Calculated properties

## Ga3Bi (P4mm), point defect Sb_Bi, 1 out of 8
r2SCAN+SOC results
remark: doubtful: it includes the strain energy of another functional's geometry
substitution energy E_sub: -0.1 eV

## Y2CBr2 (R-3m)
HSEsol+SOC results
calculated electronic band gap: 1.5 eV

## YNi4ZnSn2 (R-3m), (11-20) surface, 10.5 Å film
HISS results
calculated electronic band gap: 0.0 eV

## Nb3Ru4In (R-3m), Zr substituting for Nb (8-fold site), 1 in 12
MS1 results
remark: doubtful: it includes the strain energy of another functional's geometry
substitution energy E_sub: -0.9 eV

## ordered WSe0.5Te1.5 (Cm), sheet, 4-layer
r2SCAN+rVV10 results
⟨dNN⟩: 2.628 Å
thickness excluding van der Waals radii: 24.77 Å
mean spacing of neighbouring layers: 7.031 Å

## ordered LaP0.25As0.75 (Cmmm)
DFT (PBEsol) results
ΔEf: -1.5 eV atom⁻¹

## W4Ir4MnCo7 (Cm), dopants close together
r2SCAN+rVV10 results
remark: doubtful: it includes the strain energy of another functional's geometry
pairwise interaction energy ΔE_int (positive = repulsive): 0.260 eV

## AgGaSeTe (I212121), As substituting for Te, 1 in 8
DFT (PBEsol) results
substitution energy E_sub: 0.9 eV

## FeCoPt6Cu8 (P-1)
r2SCAN+rVV10 results
mean density of states in a window of roughly ±0.4 eV centred on EF: 0.464 states/eV per atom
spin polarization near the Fermi level: -28.34 %
highest spin magnetic moment among all atomic sites: 3.268 Bohr magnetons
enthalpy of mixing ΔH_mix from the C2/m end members CoPt3Cu4 and FePt3Cu4: -2.518 meV atom⁻¹

## Rb2LiAlF6 (P-3m1), (11-20) slab, thickness t = 5.9 Å
r2SCAN+SOC results
electron affinity χ: 0.9 eV

## CsRu2As2 (I4/mmm), (101) slab, thickness t = 15.5 Å
DFT (r2SCAN) results
⟨dNN⟩: 2.655 Å
film thickness measured between the outermost atomic centers: 14.39 Å
smallest interatomic separation: 2.353 Å

## Rb2AcOsO6 (Fm-3m)
DFT (PBEsol) results
remark: without LO-TO splitting
highest optical phonon frequency at Γ: 820 cm⁻¹

## Sr4Zn3Ga (Pmm2), point defect Ga_i^{0}, 32-atom host supercell
DFT (r2SCAN) results
max. displacement of host atoms: 0.525 Å

## VWPd4 (P4/mmm), (110) slab, thickness t = 7.7 Å
r2SCAN+SOC results
electron work function: 4.6 eV

## MgO2 (Pa-3)
r2SCAN0 results
calculated widest band gap in the vicinity of the Fermi level: 7.570 eV
calculated electronic gap between occupied and empty levels: 7.570 eV
measured: MgO2 (Pa-3): optical gap = 4.41 eV (nanostructure, UV-Vis absorption)

## CdZn4S3Te2 (Imm2), (010) slab, thickness t = 8.1 Å
DFT (r2SCAN) results
surface energy γ: 0.4 J/m²

## Hf5MoFe4 (P4/mmm)
PET-OMat-S (machine-learned potential) results
lowest optical phonon frequency at Γ (imaginary shown as negative): 43.77 cm⁻¹

## LaAgPb (P6_3mc), (11-20) slab, thickness t = 9.7 Å
HISS+SOC results
remark: doubtful: it includes the strain energy of another functional's geometry
surface energy γ: 1.0 J/m²

## RhNi4CuAl6 (Amm2), point defect V_Ni^{0} (site 1 of 4), 24-atom host supercell
rVV10 results
mean density of states in a window of roughly ±0.4 eV centred on EF: 0.399 states/eV per atom

## La2RhAs2 (P6_3/mmc)
r2SCAN+SOC results
mean density of states in a window of roughly ±0.2 eV centred on EF: 0.633 states/eV per atom

## IrF4 (Fdd2)
SevenNet-l3i5 (machine-learned potential) results
average volume per atom: 14 Å³ per atom

## Sc3Cu7Zn2 (R-3m)
DFT (PBEsol) results
ΔEf: -0.2 eV atom⁻¹

## BaNiGa3 (I4mm), (100) slab, thickness t = 6.6 Å
DFT (r2SCAN) results
mean density of states in a window of roughly ±0.2 eV centred on EF: 0.686 states/eV per atom

## Zr5Si3N (P6_3/mcm), point defect Hf_Zr (8-fold site), 1 out of 20
DFT (r2SCAN) results
a: 7.918 Å
unit-cell edge length c: 5.603 Å
mean distance between the dopant and its 8 nearest neighbours: 2.776 Å
per-atom volume change ΔV/V0: -0.241 %